First-principles data

Zr₂Ti₄CrN₇ (I4/mmm); r²SCAN (remark: not the ground state); D(E) averaged from about 0.4 eV below to about 0.4 eV above EF: 0.404 states/eV per atom; spin polarization ratio near the Fermi energy: -0.34 %; isotropic shear modulus μ (Hill approximation): 171.7 GPa; VRH-averaged elastic modulus E: 420.7 GPa; C11: 478.4 GPa; C12: 172.4 GPa
MgSc2RuC (P4/mmm), neutral Sc vacancy, 30-atom cell; PBEsol; D(E) averaged from about 0.4 eV below to about 0.4 eV above EF: 0.459 states/eV per atom
Co₂FeAl (Fm3̄m); r2SCAN+rVV10; D(E) averaged from about 0.4 eV below to about 0.4 eV above EF: 0.365 states/eV per atom; spin polarization ratio near the Fermi energy: 0.05 %; maximum local spin moment: 2.940 μ_B; vs observed: CoFe0.5Al0.5 (Pm-3m): ordered moment 2.68 μB (film, 10 nm, for Fe, 300 K, XMCD sum rules)
In₂Sb₂Se₃Te₃ (P1); r²SCAN; D(E) averaged from about 0.4 eV below to about 0.4 eV above EF: 0.250 states/eV per atom
SrCa₃Au₂Zn₆ (Pm); PBEsol; D(E) averaged from about 0.4 eV below to about 0.4 eV above EF: 0.558 states/eV per atom
BaPbHfNbO6 (F-43m); r²SCAN; D(E) averaged from about 0.4 eV below to about 0.4 eV above EF: 0.324 states/eV per atom; largest normal-mode wavenumber at the simulation cell's Brillouin-zone center: 780.0 cm^-1
In₃BiTe₄ (I4/mmm); LDA; D(E) averaged from about 0.4 eV below to about 0.4 eV above EF: 0.484 states/eV per atom
ScIn₂S₄ (C2/m); r2SCAN+D3(BJ); D(E) averaged from about 0.4 eV below to about 0.4 eV above EF: 0.453 states/eV per atom
Sc₂Ir₃Ga (P3̄m1), substitutional Sn impurity at the Ga site, 1-in-6 replacement; PBEsol; D(E) averaged from about 0.4 eV below to about 0.4 eV above EF: 0.408 states/eV per atom
U₂Ir₂Sn (P4/mbm), neutral vacant Sn site, 30-atom host supercell; LDA; D(E) averaged from about 0.4 eV below to about 0.4 eV above EF: 2.393 states/eV per atom; spin polarization ratio near the Fermi energy: 25.32 %; cell spin magnetic moment: 6.694 μ_B; maximum local spin moment: 0.589 μ_B
alpha-Ti₃AlC₂, substitutional Sn impurity at the Ti site (3-fold site), 1-in-24 replacement; HSE06; D(E) averaged from about 0.4 eV below to about 0.4 eV above EF: 0.223 states/eV per atom
Ta₂Se (P4/nmm), substitutional Sb impurity at the Ta site (13-fold site), 25% Sb-doped; r2SCAN+D3(BJ) (remark: doubtful: the average over energy may be far from the value at the Fermi level itself, and can even change the other way); D(E) averaged from about 0.4 eV below to about 0.4 eV above EF: 0.520 states/eV per atom